compound & space group & case & theory & remark & result & observed \\
\hline
rocksalt gallium nitride & - & (001) surface plane, thickness t = 6.4 Å & r²SCAN+D3(BJ) & - & workfunction 4.89 eV & GaN (P63mc): work function = 4.1 eV \\
anatase-type zirconia & - & Nb incorporated on the Zr sublattice ($\mathrm{Nb_{Zr}}$), 1 of 10 replaced & DFT-PBE & doubtful: it includes the strain energy of another functional's geometry & substitution energy E$_{sub}$ 3.74 eV & - \\
orthorhombic FeAlF$_5$ & #71 & - & hybrid DFT (HSE06) & - & maximum site-projected spin moment 3.754 μB & - \\
ilmenite-type magnesium metagermanate & - & (0001) surface plane, thickness t = 13.8 Å & PBE+rVV10L & - & calculated band gap E$_g$ 3.76 eV & bulk MgGeO3 (Pbca): optical gap = 5.68 eV (polycrystal, 295 K, diffuse reflectance) \\
Hf2ZrSe6 & P-31m & sheet, 2 layers & DFT (LDA) & - & E$_{vac}$ − E$_{CBM}$ 5.42 eV & - \\
orthorhombic InLiO & #65 & at a (110) biaxial strain of -0.8%, indices referred to the ordered structure's axes & DFT (LDA) & - & N(E) within ~0.4 eV of E$_F$ 0.152 states/eV per atom & - \\
Cd5HgS5Se & P31m & As substituting for S (next to 4 Cd), 20% As & DFT (r2SCAN) & - & length of lattice vector a 7.245 Å; length of lattice vector c 6.995 Å; mean dopant-site bond length (CN = 4) 2.592 Å; ΔV$_{atom}$/V$_{atom}$ 1.725 % & - \\
rutile hafnium oxide & #136 & (001) surface plane, thickness t = 6.4 Å & revPBE & - & E$_{vac}$ − E$_{VBM}$ 6.18 eV & - \\